[HSE06@PBE] GaS, sheet, +1% uniaxial strain in its plane, at right angles to a shortest lattice vector: theoretical bandgap energy = 3.13 eV
[HSE06@PBE] ordered Ta1.5Nb0.5O5 (Pmm2): theoretical bandgap energy = 3.65 eV
[HSE06@PBE] lithia (Li2O) (Fm-3m), under 3 GPa: theoretical bandgap energy = 6.75 eV; vs observed: Li2O (Fm-3m) at ambient pressure: band gap 8.0 eV
[HSE06@PBE] NaNbS2 (P63/mmc), -3.6% biaxial strain in the (10-10) plane, other dimensions held: theoretical bandgap energy = 1.10 eV